rhombohedral Ba$_2$Zr$_2$Ti$_3$O$_{12}$ (R$\bar{3}$, #148), +4.5% uniaxial strain along [11-20] / DFT (PBEsol) / c: 28.05 Å / mass per unit volume: 5.419 g/cm3 / mean nearest-neighbour distance: 1.998 Å / shortest O–neighbor distance in the first coordination shell: 1.849 Å / distance from O to its farthest first-shell neighbor: 2.297 Å / average Poisson strain: -1.323 %
tetragonal manganese chromite (MnCr$_2$O$_4$) (I4$_1$md, #109), +1.5% biaxial strain in the (100) plane / DFT (PBEsol) / c: 8.311 Å / mass per unit volume: 5.043 g/cm3 / mean nearest-neighbour distance: 1.989 Å / shortest Cr–neighbor distance in the first coordination shell: 1.981 Å / distance from Cr to its farthest first-shell neighbor: 2.007 Å / lattice strain perpendicular to the (100) planes: -1.507 % [measured: unstrained MnCr2O4 (spinel, Fd-3m): density 4.97 g/cm³]
Dion–Jacobson layered perovskite CsLaNb$_2$O$_7$, +2% uniaxial strain along [100] / DFT (PBE) / c: 11.38 Å / mass per unit volume: 5.282 g/cm3 / mean nearest-neighbour distance: 2.129 Å / shortest O–neighbor distance in the first coordination shell: 1.785 Å / distance from O to its farthest first-shell neighbor: 2.230 Å / average Poisson strain: -0.449 % [measured: unstrained CsLaNb2O7 (P4/mmm): a = 3.908, c = 11.16 Å (296 K, diffraction)]
trigonal PdCuSn$_2$ (P$\bar{3}$m1, #164) / DFT (PBEsol) (remark: doubtful) / c: 15.77 Å
tetragonal Sr$_2$TiVO$_6$ (P4/mmm, #123), +0.8% biaxial strain in the (100) plane / DFT (PBE) / c: 3.929 Å / mass per unit volume: 5.096 g/cm3 / mean nearest-neighbour distance: 2.108 Å / shortest Sr–neighbor distance in the first coordination shell: 2.752 Å / distance from Sr to its farthest first-shell neighbor: 2.788 Å / lattice strain perpendicular to the (100) planes: -0.491 %
rhombohedral BaNi$_2$P$_2$O$_8$ (R$\bar{3}$, #148), +0.5% biaxial strain in the (10-10) plane / DFT (PBEsol) / c: 23.35 Å / mass per unit volume: 4.808 g/cm3 / mean nearest-neighbour distance: 1.724 Å / shortest O–neighbor distance in the first coordination shell: 1.526 Å / distance from O to its farthest first-shell neighbor: 1.568 Å / lattice strain perpendicular to the (10$\bar{1}$0) planes: -0.306 % [measured: unstrained BaNi2P2O8 (R-3): a = 4.8, c = 23.273 Å (diffraction)]
B2O3 (R-3c), +3% biaxial strain in the (0001) plane / r²SCAN+rVV10 (remark: doubtful: two programs disagree under rev-vdW-DF2) / c: 17.61 Å
tetragonal WO$_2$Cl (P4/mmm, #123), -0.8% biaxial strain in the (001) plane / DFT (LDA) (remark: doubtful: the k-mesh, or the interpolation on it, may be too coarse) / c: 4.779 Å / shortest Cl–neighbor distance in the first coordination shell: 2.390 Å / distance from Cl to its farthest first-shell neighbor: 2.390 Å / lattice strain perpendicular to the (001) planes: 0.228 %
tetragonal barium titanium oxide (P4mm, #99), -0.8% biaxial strain in the (110) plane / DFT (r2SCAN) (remark: doubtful) / c: 4.050 Å / shortest O–neighbor distance in the first coordination shell: 1.856 Å / distance from O to its farthest first-shell neighbor: 2.194 Å [measured: unstrained BaTiO3 (tetragonal, P4mm): a = 3.994, c = 4.022 Å (polycrystal, X-ray diffraction)]
tetragonal Pb$_2$FeNbO$_6$ (P4/mmm, #123), -0.5% biaxial strain in the (100) plane / DFT (PBE) / c: 8.162 Å / mass per unit volume: 8.447 g/cm3 / mean nearest-neighbour distance: 2.125 Å / shortest Pb–neighbor distance in the first coordination shell: 2.670 Å / distance from Pb to its farthest first-shell neighbor: 3.044 Å / lattice strain perpendicular to the (100) planes: 0.345 % [measured: unstrained PbNb0.5Fe0.5O3 (alloy, rhombohedral perovskite, R3m): density 8.47 g/cm³ (ceramic, 298 K, X-ray density, X-ray diffraction)]
tetragonal WTeMo$_2$O$_{12}$ (P4, #75), -0.75% biaxial strain in the (100) plane / DFT (r2SCAN) / c: 7.646 Å / mass per unit volume: 5.547 g/cm3 / mean nearest-neighbour distance: 1.846 Å / shortest Te–neighbor distance in the first coordination shell: 1.893 Å / distance from Te to its farthest first-shell neighbor: 1.933 Å / lattice strain perpendicular to the (100) planes: 0.321 %
tetragonal KLaNb$_2$O$_6$ (P4/mmm, #123), -1% biaxial strain in the (100) plane / DFT (PBE) / c: 7.962 Å / mass per unit volume: 5.811 g/cm3 / mean nearest-neighbour distance: 2.169 Å / shortest O–neighbor distance in the first coordination shell: 1.981 Å / distance from O to its farthest first-shell neighbor: 2.055 Å / lattice strain perpendicular to the (100) planes: 0.612 %
InGaO3 (R-3), -3% uniaxial strain along [11-20] / DFT (PBE) / c: 14.42 Å / mass per unit volume: 6.702 g/cm3 / mean nearest-neighbour distance: 1.997 Å / shortest In–neighbor distance in the first coordination shell: 2.115 Å / distance from In to its farthest first-shell neighbor: 2.342 Å / average Poisson strain: 1.081 %
AgNiAl3 (R3m) / DFT (PBE) (remark: doubtful) / c: 32.78 Å
tetragonal strontium aluminum niobate (Sr$_2$AlNbO$_6$) (P4/mmm, #123), +0.75% uniaxial strain along [100] / DFT (r2SCAN) / c: 7.776 Å / mass per unit volume: 5.371 g/cm3 / mean nearest-neighbour distance: 2.083 Å / shortest O–neighbor distance in the first coordination shell: 1.935 Å / distance from O to its farthest first-shell neighbor: 1.981 Å / average Poisson strain: -0.179 %
trigonal Ti$_3$W$_3$Al$_2$C$_4$ (P$\bar{3}$m1, #164), -0.75% biaxial strain in the (10-10) plane / DFT (PBE) / c: 18.60 Å / mass per unit volume: 8.996 g/cm3 / mean nearest-neighbour distance: 2.223 Å / shortest Al–neighbor distance in the first coordination shell: 2.777 Å / distance from Al to its farthest first-shell neighbor: 3.032 Å / lattice strain perpendicular to the (10$\bar{1}$0) planes: 0.468 %
Ge3N4 (P31c), -1% biaxial strain in the (10-10) plane / DFT (PBEsol) / c: 5.892 Å / mass per unit volume: 5.278 g/cm3 / mean nearest-neighbour distance: 1.828 Å / shortest N–neighbor distance in the first coordination shell: 1.819 Å / distance from N to its farthest first-shell neighbor: 1.849 Å / lattice strain perpendicular to the (10$\bar{1}$0) planes: 0.743 % [measured: unstrained Ge3N4 (α, P31c): a = 8.196, c = 5.93 Å, density 5.25 g/cm³]
rhombohedral YSc$_2$In$_2$N$_5$ (R$\bar{3}$m, #166), -1% biaxial strain in the (11-20) plane / DFT (PBEsol) / c: 38.90 Å / mass per unit volume: 6.551 g/cm3 / mean nearest-neighbour distance: 2.273 Å / shortest N–neighbor distance in the first coordination shell: 2.234 Å / distance from N to its farthest first-shell neighbor: 2.338 Å / lattice strain perpendicular to the (11$\bar{2}$0) planes: 0.610 %
rhombohedral La$_2$ScAlO$_6$ (R$\bar{3}$, #148), +1% uniaxial strain along [1-100] / DFT (PBEsol) / c: 13.44 Å / mass per unit volume: 6.191 g/cm3 / mean nearest-neighbour distance: 2.023 Å / shortest La–neighbor distance in the first coordination shell: 2.382 Å / distance from La to its farthest first-shell neighbor: 2.495 Å / average Poisson strain: -0.280 %
tetragonal Y$_2$PCl$_3$ (P4/mmm, #123), -1.5% biaxial strain in the (100) plane / DFT (PBEsol) / c: 5.152 Å / mass per unit volume: 3.436 g/cm3 / mean nearest-neighbour distance: 2.616 Å / shortest Y–neighbor distance in the first coordination shell: 2.576 Å / distance from Y to its farthest first-shell neighbor: 2.743 Å / lattice strain perpendicular to the (100) planes: 0.274 %
tetragonal RuNi (P4/mmm, #123), -1.5% uniaxial strain along [100] / DFT (PBEsol) / c: 3.655 Å / mass per unit volume: 11.19 g/cm3 / mean nearest-neighbour distance: 2.523 Å / shortest Ni–neighbor distance in the first coordination shell: 2.523 Å / distance from Ni to its farthest first-shell neighbor: 2.571 Å / average Poisson strain: 0.523 %
rhombohedral ordered Cs$_{0.75}$Rb$_{0.25}$Cl$_{0.25}$I$_{0.75}$ (R$\bar{3}$m, #166), -2% biaxial strain in the (10-10) plane / DFT (PBEsol) / c: 7.535 Å / mass per unit volume: 4.530 g/cm3 / mean nearest-neighbour distance: 3.739 Å / shortest Cl–neighbor distance in the first coordination shell: 3.739 Å / distance from Cl to its farthest first-shell neighbor: 3.839 Å / lattice strain perpendicular to the (10$\bar{1}$0) planes: 1.613 %
rhombohedral Mg$_2$Ge$_2$N$_3$Cl$_3$ (R3, #146), +2.4% biaxial strain in the (10-10) plane / DFT (PBEsol) / c: 17.68 Å / mass per unit volume: 3.623 g/cm3 / mean nearest-neighbour distance: 2.112 Å / shortest Mg–neighbor distance in the first coordination shell: 2.124 Å / distance from Mg to its farthest first-shell neighbor: 2.631 Å / lattice strain perpendicular to the (10$\bar{1}$0) planes: -1.131 %
wurtzite InSb (P63mc), +1.5% uniaxial strain along [1-100] / DFT (r2SCAN) / c: 7.599 Å / mass per unit volume: 5.529 g/cm3 / mean nearest-neighbour distance: 2.843 Å / shortest In–neighbor distance in the first coordination shell: 2.843 Å / distance from In to its farthest first-shell neighbor: 2.853 Å / average Poisson strain: -0.341 % [measured: InSb (P63mc): a = 4.571, c = 7.522 Å (nanostructure, X-ray diffraction); unstrained InSb (F-43m): density 5.775 g/cm³ (298 K)]